Calculated properties

Formula; Symmetry; Case; Method; Volume [Å³/atom]; experiment
hexagonal GaAg3; P-6m2; -; HSE; 17.4; -
rhombohedral HfZrMo3Cr; R3m; -; HSEsol+SOC; 16.7; -
Cd3Ga3Sb3SeS2; Cm; -; HSE; 27.8; -
Pd4In3GaSn4; P-43m; -; PET-OMat-S (machine-learned potential); 22.5; -
monoclinic Cu2HgSiSeTe3; Cm; -3.6% uniaxial strain along [100]; AM05; 26.5; -
BeZn2CdSeTe3; Pm; -; GGA-PBEsol; 26.4; -
rhombohedral Sr2Al3Sn; R-3m; -; DFT-LDA; 23.3; -
rutile SnO2; P42/mnm; +1.2% biaxial strain in the (110) plane; r²SCAN; 12.4; unstrained SnO2 (P42/mnm): volume 11.92 Å³/atom (diffraction)